First-principles data

When ZnGeN2 (space group P3m1) is calculated with PET-MAD-S 1.6+D3(BJ) (machine-learned potential), the energy difference ΔE with respect to the R3m phase is 8.68 meV atom⁻¹.
When PtNiCu2 (space group C2/m) is calculated with GGA-PBE, the unit-cell edge length a is 8.671 Å, the cell length b is 2.675 Å, the c-axis length is 4.465 Å, the D_calc is 12.46 g/cm³, the mean nearest-neighbour distance is 2.562 Å and the β (conventional cell) is 101.4 deg.
We ran HSE on an isolated sheet of cadmium dichloride and found that its conduction band minimum below the vacuum level is 3.35 eV.
When an isolated sheet of cobalt dibromide is calculated with GGA-PBE, the maximum local spin moment is 2.393 μB.
We ran WC on intermetallic HfAuAl (space group F-43m, no. 216) and found that its CBM effective mass is 0.31 m_e.
We ran HSE on an isolated sheet of Ge2SbScSe5 (in-plane εxx = εyy = +1.5%) and found that its calculated Eg is 0.95 eV.
When tetradymite-type Sb2SeTe2 (biaxial ε∥ = -2%, (0001) plane) is calculated with PBE+D3(BJ), the lowest q = 0 optical phonon frequency ν_opt (minus sign if imaginary) is 49.43 cm^-1.
We ran PET-OMat-S+D3(BJ) (machine-learned potential) on HfSSe3Sn (space group P3m1, no. 156) (under an applied pressure of 3 GPa) and found that its cell volume per atom is 22.6 Å^3/atom.
When RuNbO4 (space group Cmmm) (+2.25% shear strain between [001] and [010]) is calculated with AM05, the electronic DOS in a window of about ±0.2 eV centered on the Fermi energy is 0.631 states/eV per atom, the spin polarisation near the Fermi level is -39.55 % and the maximum local spin moment is 0.504 μB.
When intermetallic RuCo (space group P3m1, no. 156) (ε = +1.6% along [0001], all other strain components zero) is calculated with GGA-PBEsol (remark: doubtful), the strain energy Es is 4.479 meV atom⁻¹.
When an isolated sheet of InSb2ScTe6 is calculated with HSEsol, the calculated Eg is 0.62 eV.
We ran SevenNet-0 (machine-learned potential) on zinc-blende CdTe (space group F-43m) (-3% biaxial strain in the (001) plane, other dimensions held) and found that its lowest q = 0 optical phonon frequency ν_opt (minus sign if imaginary) is 142.7 cm^-1.
We ran GGA-PBE on Fe2Co3Pt (space group Cmmm) (-3% biaxial strain in the (001) plane) and found that its unit-cell edge length a is 4.044 Å, its cell length b is 12.01 Å, its c-axis length is 3.030 Å, its D_calc is 10.91 g/cm³, its mean nearest-neighbour distance is 2.468 Å and its smallest first-neighbour distance of cobalt is 2.448 Å.
We ran AM05 on the calcium zinc fluoride Ca3ZnF8 (space group Cmmm, no. 65) and found that its cell volume per atom is 12.8 Å^3/atom.
We ran HSEsol on ordered BaZr0.5Ti0.5O3 (space group Amm2, no. 38) (biaxial ε∥ = -1%, (100) plane) and found that its calculated Eg is 4.21 eV. In experiments on unstrained BaZr0.5Ti0.5O3 (alloy, Pm-3m), the band gap is 3.3 eV (diffuse reflectance).
We ran r²SCAN on intermetallic CoCu3 (space group Fm-3m, no. 225) and found that its electronic DOS in a window of about ±0.2 eV centered on the Fermi energy is 0.439 states/eV per atom, its Fermi velocity averaged over the Fermi surface is 7.535 10⁵ m/s, its spin polarisation near the Fermi level is -33.56 % and its maximum local spin moment is 1.917 μB.
When zinc silicon nitride (space group P21/c, no. 14) (biaxial ε∥ = -1.5%, (001) plane) is calculated with rSCAN, the calculated lowest direct band-gap energy E_dir is 3.716 eV.
We ran GGA-PBEsol on GeO12Si4Sn (space group C2, no. 5) (under an applied pressure of 4 GPa) and found that its unit-cell edge length a is 8.534 Å, its cell length b is 4.700 Å, its c-axis length is 11.00 Å, its D_calc is 3.731 g/cm³, its mean nearest-neighbour distance is 1.647 Å and its smallest first-neighbour distance of silicon is 1.617 Å.
We ran HSE on the gold copper oxide Au3Cu5O4 (space group C2, no. 5) and found that its calculated lowest direct band-gap energy E_dir is 1.603 eV.
We ran GGA-PBEsol on the lithium beryllium arsenide LiBeAs (space group P4/nmm, no. 129) and found that its calculated Eg is 0.95 eV.
When ordered Rb0.5K0.5MgF3 (space group Fm-3m, no. 225) is calculated with vdW-DF2, the cell volume per atom is 14.1 Å^3/atom.
When the bismuth selenide BiSe3 (space group P4/mmm, no. 123) is calculated with PET-OMat-S (machine-learned potential) (remark: doubtful: it includes the strain energy of another functional's geometry), the heat of formation is 0.27 eV atom⁻¹.
When intermetallic PdAuSn6Bi2 (space group P2, no. 3) is calculated with GGA-PBEsol, the smallest first-neighbour distance of palladium is 2.760 Å and the largest Pd–ligand distance in the first coordination shell is 2.876 Å.
When the tungsten vanadium silicide WVSi2 (space group Pmm2, no. 25) (biaxially strained by +3.6% in the (010) plane, cell otherwise fixed) is calculated with GGA-PBE, the electronic DOS in a window of about ±0.2 eV centered on the Fermi energy is 0.664 states/eV per atom, the Fermi velocity averaged over the Fermi surface is 3.245 10⁵ m/s, the strain energy Es is 37.37 meV atom⁻¹ and the average of the two in-plane principal stresses (tension taken as positive) is 10.98 GPa.